Crystal & Symmetry & Case & Theory & Remark & Result & expt. \\
\hline
hexagonal Co$_{2}$Ge & P6$_{3}$/mmc & under 20 GPa pressure & SCAN & - & DOS within ~0.2 eV of E$_{F}$ 0.772 states/eV per atom & - \\
PtIrGeSi & Pmn2$_{1}$ & uniaxial [010] strain of +2% & r2SCAN+rVV10 & - & DOS within ~0.2 eV of E$_{F}$ 0.157 states/eV per atom & - \\
CaIrO2S & P4/mmm & - & SCAN & - & DOS within ~0.2 eV of E$_{F}$ 0.742 states/eV per atom & - \\
IrAl & Pm-3m & lattice fixed to that of NiAl & DFT (LDA) & - & DOS within ~0.2 eV of E$_{F}$ 0.205 states/eV per atom; average Fermi velocity 5.448 10⁵ m/s & - \\
GaAl & R-3m & +1.5% biaxial strain in the (10-10) plane & DFT (PBE) & - & DOS within ~0.2 eV of E$_{F}$ 0.413 states/eV per atom & - \\
WMoSi$_{4}$ & Cmmm & - & DFT (LDA) & - & DOS within ~0.2 eV of E$_{F}$ 0.082 states/eV per atom & - \\
PbZnSSe & P4/mmm & - & DFT (LDA) & - & DOS within ~0.2 eV of E$_{F}$ 0.228 states/eV per atom; average Fermi velocity 6.955 10⁵ m/s & - \\
Sc$_{4}$VN$_{5}$ & R-3m & +6.75% shear, axes [11-20] and [0001] & DFT (PBEsol) & - & DOS within ~0.2 eV of E$_{F}$ 0.193 states/eV per atom; E$_{strain}$ 26.82 meV per atom; shearing stress 12.13 GPa & - \\
WReO$_{6}$ & P4/mmm & - & DFT (PBE) & - & DOS within ~0.2 eV of E$_{F}$ 0.168 states/eV per atom & - \\
PtCu$_{2}$NiSi$_{4}$ & Pm & lattice fixed to that of PtPd$_{2}$NiSi$_{4}$ & DFT (PBEsol) & - & DOS within ~0.2 eV of E$_{F}$ 0.343 states/eV per atom & - \\
CoAl & P2$_{1}$3 & - & DFT (PBEsol) & - & DOS within ~0.2 eV of E$_{F}$ 0.776 states/eV per atom & - \\
AuTlTe$_{2}$ & I-4m2 & -1.5% (001) biaxial strain & DFT (r2SCAN) & - & DOS within ~0.2 eV of E$_{F}$ 0.522 states/eV per atom; average Fermi velocity 6.053 10⁵ m/s; E$_{strain}$ 1.357 meV per atom; mean in-plane normal stress in the tension-positive convention -0.544 GPa & - \\
LaZnSbS & P4/nmm & -4.5% (100) biaxial strain & r2SCAN+rVV10 & doubtful & DOS within ~0.2 eV of E$_{F}$ 0.068 states/eV per atom & - \\
simple cubic Bi & Pm-3m & - & PBE+rVV10L & - & DOS within ~0.2 eV of E$_{F}$ 0.566 states/eV per atom; average Fermi velocity 16.62 10⁵ m/s; modulus of rigidity (Hill average) 16.80 GPa; E$_{Hill}$ 45.30 GPa; C11 128.7 GPa; C12 10.21 GPa & Bi (R-3m): shear modulus = 11.8 GPa (291 K), Young's modulus = 32 GPa (in tension) \\
HfZrCl$_{6}$ & P312 & - & PBE+D3(BJ) & - & DOS within ~0.2 eV of E$_{F}$ 0.845 states/eV per atom & - \\
Tc$_{2}$Al & I4/mmm & - & optB88-vdW & - & DOS within ~0.2 eV of E$_{F}$ 0.572 states/eV per atom; average Fermi velocity 4.267 10⁵ m/s & - \\
Ni$_{2}$GaBi & Pmn2$_{1}$ & uniaxial [001] strain of +1.5% & PW91 & - & DOS within ~0.2 eV of E$_{F}$ 0.614 states/eV per atom & - \\
NiB & Pnma & - & DFT (PBE) & - & DOS within ~0.2 eV of E$_{F}$ 0.395 states/eV per atom & - \\
β1-Ni$_{3}$Si & - & - & DFT (r2SCAN) & doubtful & DOS within ~0.2 eV of E$_{F}$ 0.461 states/eV per atom & - \\
CuWMoAl & F-43m & - & DFT (LDA) & - & DOS within ~0.2 eV of E$_{F}$ 0.550 states/eV per atom; average Fermi velocity 5.203 10⁵ m/s & - \\
VNI & - & sheet & DFT (LDA) & - & DOS within ~0.2 eV of E$_{F}$ 0.775 states/eV per atom & - \\
BiRuO$_{3}$ & P4mm & - & DFT (LDA) & - & DOS within ~0.2 eV of E$_{F}$ 0.525 states/eV per atom & - \\
PtNi2 & I4/mmm & +1.6% uniaxial strain along [110] & DFT (PBEsol) & - & DOS within ~0.2 eV of E$_{F}$ 1.644 states/eV per atom; average Fermi velocity 2.752 10⁵ m/s; spin polarisation in the vicinity of the Fermi level -69.13 %; largest atomic spin magnetic moment 0.733 μ_B & - \\
NbSn$_{2}$S$_{6}$ & P-3m1 & under 3 GPa pressure & LDA (VWN) & - & DOS within ~0.2 eV of E$_{F}$ 0.255 states/eV per atom & - \\
FeCo2Si & Fm-3m & -1% biaxial strain in the (001) plane & DFT (PBE) & - & DOS within ~0.2 eV of E$_{F}$ 0.780 states/eV per atom; average Fermi velocity 2.857 10⁵ m/s; spin polarisation in the vicinity of the Fermi level -54.06 %; largest atomic spin magnetic moment 2.823 μ_B & unstrained FeCo2Si (L2_1 full Heusler, Fm-3m): ordered moment = 2.6 μB (for Fe, 300 K, XMCD at L2) \\
TaWSe$_{4}$ & P-6m2 & - & PBE+D3(BJ) & - & DOS within ~0.2 eV of E$_{F}$ 0.415 states/eV per atom & - \\
Ge$_{2}$Sn & I-4m2 & - & DFT (r2SCAN) & - & DOS within ~0.2 eV of E$_{F}$ 0.042 states/eV per atom & - \\
CuAl & Pm-3m & on the lattice of NiAl & AM05 & - & DOS within ~0.2 eV of E$_{F}$ 0.275 states/eV per atom; average Fermi velocity 8.744 10⁵ m/s; C11 193.6 GPa; C12 196.1 GPa; C44 97.95 GPa & - \\
Pt$_{3}$NiGeSi$_{3}$ & Pm & uniaxial [100] strain of +2% & RPBE & - & DOS within ~0.2 eV of E$_{F}$ 0.275 states/eV per atom & - \\
hcp Cu & P63/mmc & +2.4% biaxial strain in the (11-20) plane, other dimensions held & DFT (PBEsol) & - & DOS within ~0.2 eV of E$_{F}$ 0.333 states/eV per atom; average Fermi velocity 9.560 10⁵ m/s; mean in-plane normal stress in the tension-positive convention 7.765 GPa & - \\
LiIn$_{2}$Sn & Fm-3m & - & rev-vdW-DF2 & - & DOS within ~0.2 eV of E$_{F}$ 0.646 states/eV per atom & - \\
fcc Rh & - & - & DFT (PBEsol) & - & DOS within ~0.2 eV of E$_{F}$ 1.350 states/eV per atom; average Fermi velocity 5.914 10⁵ m/s; modulus of rigidity (Hill average) 180.9 GPa; E$_{Hill}$ 452.6 GPa; C11 486.5 GPa; C12 211.4 GPa & shear modulus = 150 GPa (298 K), Young's modulus = 386 GPa (fcc), C11 = 412.6 GPa (single crystal, 300 K), C12 = 194 GPa (fcc, 300 K) \\